DFT results

GeMgN₂(112̄0) slab [P3m1], 9.7 Å film
functional: DFT (PBE)
γ_surf: 1.04 J m-2

intermetallic CrAu₃ [Pm3̄m]
functional: DFT (PBEsol)
formation energy per atom: 0.09 eV per atom

BrCs₄P [R3̄m]
functional: SCAN
DOS within ~0.4 eV of E_F: 0.187 states/eV per atom

indium gallium phosphide In₅GaP₆ [P3m1]
functional: DFT (PBE)
Hill shear modulus: 33.16 GPa
VRH Young's modulus: 84.29 GPa
elastic stiffness constant C11: 110.8 GPa
elastic stiffness constant C12: 38.84 GPa

lonsdaleite Si(0001) slab, 12.7 Å film, hydrogen-capped
functional: SevenNet-0 (machine-learned potential)
E_surf with the bulk solid and H₂ molecules as reference states: -0.063 J m-2

PtCuAl4 [I422]
functional: DFT (PBE)
unit-cell parameter a: 6.135 Å
c: 4.994 Å

Al5PAs3Sb [R3m], (11-20) surface, 6.1 Å film
functional: DFT (PBEsol)
γ_surf: 0.79 J m-2

indium selenide InSe [R3m], 2D slab, 2 layers
functional: PBE0@PBE
EA: 4.04 eV
lab value: InSe (layered, R3m): electron affinity = 4.45 eV (few layers)

MoSSe [C2/m], 2D slab, 2 layers
functional: HSE06@PBE
valence band maximum below the vacuum level: 5.37 eV

face-centered cubic Au
functional: DFT (LDA)
DOS within ~0.4 eV of E_F: 0.301 states/eV per atom
Hill shear modulus: 25.53 GPa
VRH Young's modulus: 73.36 GPa
elastic stiffness constant C11: 212.9 GPa
elastic stiffness constant C12: 184.1 GPa
elastic stiffness constant C44: 37.43 GPa
lab value: shear modulus = 28.5 GPa (fcc), Young's modulus = 78 GPa (293 K), C11 = 192.3 GPa (fcc, 300 K), C12 = 157 GPa (single crystal, 298 K, adiabatic), C44 = 43.6 GPa (fcc, single crystal)

tetragonal perovskite BaO₃Ti
functional: PBE0
theoretical band gap: 4.01 eV
lab value: band gap = 3.26 eV (tetragonal, 298 K)

BiClSe [Pnma]
functional: DFT (PBE)
formation energy per atom: -0.70 eV per atom

tantalum tungsten nitride TaWN₂ [Pmm2], carbon atom occupying a nitrogen lattice site (next to 2 Ta and 4 W), 8.33% C
functional: DFT (PBE)
DOS within ~0.4 eV of E_F: 0.358 states/eV per atom

intermetallic TiNbCo₄ [F4̄3m], neutral antisite cobalt on the titanium sublattice, 24-atom cell
functional: DFT (PBE)
mean radial displacement of the defect's first coordination shell (positive outward): -0.037 Å
maximum host-atom displacement Δr_max: 0.168 Å

chalcopyrite CuInSe₂ [I4̄2d], gallium atom occupying an indium lattice site, 1 in 8
functional: DFT (LDA)
remark: doubtful: it includes the strain energy of another functional's geometry
energy of substitution: -0.12 eV

γ-GaSe [R3m]
functional: r²SCAN+D4
mean atomic volume: 24.7 Å^3/atom
lab value: GaSe (P63/mmc): volume = 24.13 Å³/atom (diffraction)

GeSi₃Sn₂ [Imm2], cobalt atom occupying a silicon lattice site (next to 4 Sn), 1 in 15
functional: SevenNet-0 (machine-learned potential)
energy of substitution: 1.35 eV

ordered Hf₀.₅Ti₀.₅GeSi [F222], scandium atom occupying a hafnium lattice site, 12.5% Sc
functional: r²SCAN+D3(BJ)-ATM
DOS within ~0.4 eV of E_F: 0.322 states/eV per atom

GeHfO₈SiSn [C2]
functional: DFT (PBEsol)
crystallographic density D_x: 7.264 g cm⁻³
avg. NN distance r_NN: 1.786 Å
average bond length from Sn to its 4 closest atoms: 2.073 Å
average bond length from Hf to its 4 closest atoms: 2.117 Å

ordered Sn₀.₂₅Si₀.₇₅ [P4̄m2], neutral antisite tin on the silicon sublattice (next to 4 Si), 32-atom cell, Sn-rich
functional: DFT (PBEsol)
defect formation energy: 0.33 eV

cesium strontium chloride CsSrCl₃ [Cm]
functional: hybrid DFT (HSE06)
theoretical band gap: 6.46 eV

Mg3Sn [P63/mmc], (0001) surface, 12.8 Å film
functional: DFT (PBE)
DOS within ~0.2 eV of E_F: 0.406 states/eV per atom

ordered SrHf₀.₂₅Zr₀.₇₅O₃ [P4/m]
functional: DFT (r2SCAN)
remark: doubtful: it includes the strain energy of another functional's geometry
formation energy per atom: -3.66 eV per atom

NiAl [R-3m], under +1.6% of biaxial strain in the (0001) plane ({111} on the underlying cubic axes)
functional: DFT (r2SCAN)
DOS within ~0.4 eV of E_F: 0.453 states/eV per atom

ordered InGa₀.₅Al₀.₅S₃ [Cm]
functional: DFT (LDA)
theoretical band gap: 0.91 eV

WRu [P-6m2]
functional: DFT (PBE)
DOS within ~0.4 eV of E_F: 0.847 states/eV per atom

orthorhombic PtSi(001) slab [Pnma], 9.0 Å film
functional: DFT (PBE)
avg. NN distance r_NN: 2.414 Å
separation of the film's two opposite outermost atomic planes: 8.040 Å
min. internuclear distance: 2.381 Å

face-centered cubic Ru(111) slab, 8.7 Å film
functional: DFT (PBE)
E_vac − E_F: 4.98 eV
lab value: Ru (P63/mmc): work function = 4.8 eV (polycrystal, preferred literature value)

intermetallic Co₅Os [R32]
functional: DFT (PBEsol)
remark: doubtful
ΔH_mix from the P63/mmc end members Os and Co: 62.55 meV atom⁻¹

Ge₂SeSnTe₂(010) slab [Cm], 6.3 Å film
functional: PET-OMat-S (machine-learned potential)
γ_surf: 0.32 J m-2

W2S3Se [Pm]
functional: DFT (LDA)
theoretical lowest direct bandgap: 1.473 eV

zinc-blende AlP, neutral aluminum-site vacancy, 32-atom cell
functional: DFT (PBE)
remark: doubtful: the moment doesn't fit the electron count, so bands are partly filled on this k-mesh
theoretical widest DOS gap near the Fermi level E_F: 1.098 eV
theoretical energy gap between occupied and unoccupied states: 0.000 eV
lab value: undoped AlP (zincblende, F-43m): band gap = 2.43 eV (300 K, indirect)